Calculated properties

Ni5Li2Sn in I4/mmm by SevenNet-0 (machine-learned potential) (remark: doubtful: it relaxed to a cell whose proportions differ from the given one's by over 8%) → E_f -0.05 eV per atom
CsCl-type CoGa, at 15 GPa by WC → volume 11.0 Å^3/atom; vs measured: CoGa (Pm-3m) at ambient pressure: volume 11.92 Å³/atom (diffraction)
ordered Al0.5Ga0.5S in Cm by vdW-DF2 (remark: doubtful) → CBM effective mass 0.53 m_e
CsTiI3 in P63/mmc, +2% biaxial strain in the (10-10) plane by r²SCAN → total magnetic moment per atom 0.40 μB/atom
TiNb3S8 in P-3m1, -3% biaxial strain in the (0001) plane by SOGGA11 → near-Fermi-level density of states (DOS, window half-width ≈ 0.4 eV) 0.441 states/eV per atom
TiNi2Pt in P4/mmm by N12-SX (remark: doubtful: the average over energy may be far from the value at the Fermi level itself, and can even change the other way) → near-Fermi-level density of states (DOS, window half-width ≈ 0.2 eV) 0.152 states/eV per atom
HfZr2S3Se3 in R3 by HSE06+D3(BJ) → calculated electronic band gap 1.35 eV
ordered LiBTe0.25S0.25Se1.5 in P1 by HSE06 → E_f -0.63 eV per atom
ordered Mg0.2Hg0.4Zn0.4Te in C2221 by PBEsol → volume 31.6 Å^3/atom
VMo2TaSe8 in P3m1 by r2SCAN+rVV10 → volume 21.1 Å^3/atom
monoclinic ZrO2 in P21/c by revTPSS (remark: doubtful: it includes the strain energy of another functional's geometry) → E_f -3.47 eV per atom; vs measured: formation enthalpy -1097.5 kJ/mol (baddeleyite, 298 K)
alpha-UCdO4, +1.5% biaxial strain in the (0001) plane by r2SCAN+SOC (remark: doubtful) → CBM effective mass 4.89 m_e
wurtzite-stannite Cu2ZnGeSe4, -1.6% biaxial strain in the (100) plane by r²SCAN → volume 21.4 Å^3/atom; vs measured: unstrained Cu2ZnGeSe4 (I-42m): volume 21.73 Å³/atom (diffraction)
Y2Ni4AlGe3 in P-4m2, -1.5% uniaxial strain along [100] by r²SCAN → volume 15.6 Å^3/atom
TiFeCoIn in F-43m by PET-OMat-S (machine-learned potential) → E_f -0.17 eV per atom
TaW2S2Se4 in P3m1 by rev-vdW-DF2 → volume 20.0 Å^3/atom